SnHg3Se4 [I4/mmm, tetragonal] by HLE17 → theoretical E_g 0.0 eV
Ge7S5Se2 [R-3m, rhombohedral], P = 4 GPa by r2SCAN meta-GGA → lattice parameter a 3.790 Å, unit-cell edge length c 64.91 Å, ρ 5.100 g/cm^3, average nearest-neighbor distance 2.673 Å, mean bond length between the Ge site and its 6 nearest neighbours 2.679 Å
Rb4WO5 [I4] by DFT (PBEsol) (remark: without LO-TO splitting) → top zone-centre optical mode 818 cm⁻¹
TiNi3 [R-3m, rhombohedral] by MEAM (force field) → cell volume per atom 12 Å^3/atom; vs experiment: TiNi3 (P63/mmc): volume 11.67 Å³/atom (diffraction)
SrBiFeSnO6 [R3], on the lattice of SrBiFeTiO6 by MS2 → net spin moment 0.1 μ_B/atom
ordered GaAs0.4Sb0.6 [R3m, rhombohedral], +1.5% equibiaxial strain in (0001), other strain components zero by r2SCAN+D3(BJ) → DOS near E_F (about ±0.2 eV) 0.028 states/eV per atom
CuCrS2 [P6_3/mmc, hexagonal] by HSE06 hybrid DFT → theoretical E_g 1.8 eV; vs experiment: CuCrS2 (R3m): band gap 0.83 eV (nanostructure, UV-vis-NIR absorption)
Cs2NaRhF6 [Fm-3m, cubic] by SG4 → cell volume per atom 17 Å^3/atom
alpha-AgSbS2 [C2/c, monoclinic] by r2SCAN meta-GGA → theoretical E_g 1.6 eV; vs experiment: band gap 1.7 eV (miargyrite)
Sb4S3 [R-3m, rhombohedral], (0001) biaxial strain, ε = -2% by r2SCAN+rVV10 → E_strained − E_unstrained 4.641 meV atom⁻¹, average in-plane normal stress (+ tensile, − compressive) -1.482 GPa
Hf3Ru3GeSi2 [P-62m, hexagonal] by SevenNet-0 (machine-learned potential) → polycrystalline shear modulus in the Voigt-Reuss-Hill approximation 42.76 GPa, isotropic Young's modulus in the Voigt–Reuss–Hill (VRH) scheme 119.2 GPa, elastic stiffness constant C11 253.8 GPa, elastic stiffness constant C12 157.1 GPa, elastic stiffness constant C13 170.4 GPa, elastic stiffness constant C33 201.8 GPa
SrAgAl3Ga3 [P4mm, tetragonal], (100) biaxial strain, ε = -0.5% by optB88-vdW (remark: doubtful) → DOS near E_F (about ±0.2 eV) 0.236 states/eV per atom
La2PdHgSb2O2 [P-4m2, tetragonal] by DFT (PBEsol) → DOS near E_F (about ±0.2 eV) 0.323 states/eV per atom
UAu2Si2 [P4/nmm, tetragonal] by DFT (PBEsol) (remark: not the ground state) → ΔH_f -0.2 eV per atom
HfW2Si2C5 [R3m, rhombohedral] by PET-OMAD-S (machine-learned potential) → polycrystalline shear modulus in the Voigt-Reuss-Hill approximation 65.47 GPa, isotropic Young's modulus in the Voigt–Reuss–Hill (VRH) scheme 177.8 GPa, elastic stiffness constant C11 319.0 GPa, elastic stiffness constant C12 138.5 GPa, elastic stiffness constant C13 142.6 GPa, elastic stiffness constant C33 401.6 GPa
Fe2Au6Cu [C2/m, monoclinic] by r2SCAN+SOC → DOS near E_F (about ±0.2 eV) 0.573 states/eV per atom, largest local spin magnetic moment μ_spin 3.291 Bohr magnetons, largest absolute orbital contribution to an atom's magnetic moment 0.027 Bohr magnetons
Ge4Si5C3 [Pm, monoclinic] by DFT (PBEsol) → cell volume per atom 16 Å^3/atom
Tl2TaSCl5 [I4mm] by DFT (PBEsol) → cell volume per atom 26 Å^3/atom
TiTaCo4Ni2 [Pmm2] by EAM (force field) → cell volume per atom 12 Å^3/atom
CaAu4Hg2 [I4/mmm, tetragonal] by DFT (PBEsol) → DOS near E_F (about ±0.2 eV) 0.274 states/eV per atom
C8H6N2O2Se4 [P-1, triclinic] by r2SCANh → theoretical minimum direct energy gap 1.335 eV
Mg2Y3In [P-3m1, trigonal] by r2SCAN meta-GGA → compression modulus 51 GPa
HfTiGe2O8 [Imm2], -0.75% biaxial strain in the (001) plane by r2SCAN meta-GGA → cell volume per atom 10 Å^3/atom
MoNi3 [Pmmn], +2.4% biaxial strain in the (001) plane by HSE06 hybrid DFT → theoretical E_g 0.0 eV